{"compound": "Pt2Au2ZrO5", "space_group": "Pm, #6", "method": "r²SCAN", "average volume per atom [Å3/atom]": 13.1}
{"compound": "MnCrRuO6", "space_group": "P42nm, #102", "method": "r2SCAN+U", "average volume per atom [Å3/atom]": 9.9}
{"compound": "V3In2Sn5", "space_group": "C2/m", "method": "r²SCAN", "average volume per atom [Å3/atom]": 21.9}
{"compound": "CoPd", "space_group": "P-6m2, #187", "method": "OFR2", "average volume per atom [Å3/atom]": 12.9}
{"compound": "NbCo3P2", "space_group": "P21/m", "method": "r2SCAN+rVV10", "average volume per atom [Å3/atom]": 11.6}
{"compound": "L12 ZrRh3", "space_group": "Pm-3m", "experiment": "volume = 15.14 Å³/atom (diffraction)", "method": "r²SCAN", "average volume per atom [Å3/atom]": 15.2}
{"compound": "LiCoBr2Cl", "space_group": "P-1, #2", "method": "r2SCAN+U", "average volume per atom [Å3/atom]": 22.1}
{"compound": "MgGeBi2", "space_group": "R3m, #160", "method": "r2SCAN+rVV10", "average volume per atom [Å3/atom]": 29.0}
{"compound": "In2Ge3O2", "space_group": "P-421m", "method": "r²SCAN", "average volume per atom [Å3/atom]": 21.0}
{"compound": "NaSc2O2(PO4)", "space_group": "P-1, #2", "system": "treated as non-magnetic", "method": "r2SCAN+rVV10", "average volume per atom [Å3/atom]": 11.4}
{"compound": "Al3B", "space_group": "P-3, #147", "system": "treated as non-magnetic", "method": "r²SCAN", "average volume per atom [Å3/atom]": 13.8}
{"compound": "V2Pd5Cu", "space_group": "Cmmm, #65", "method": "r²SCAN", "average volume per atom [Å3/atom]": 14.2}
{"compound": "PdSc2O4", "space_group": "I4/mmm, #139", "method": "r²SCAN", "average volume per atom [Å3/atom]": 11.6}
{"compound": "NaBiReTcO6", "space_group": "R3, #146", "method": "r²SCAN", "average volume per atom [Å3/atom]": 12.0}
{"compound": "MgBeTe2", "space_group": "Pna21, #33", "method": "r²SCAN", "average volume per atom [Å3/atom]": 27.8}
{"compound": "CoCu2GeAs3", "space_group": "P-1, #2", "method": "r2SCAN+rVV10", "average volume per atom [Å3/atom]": 15.7}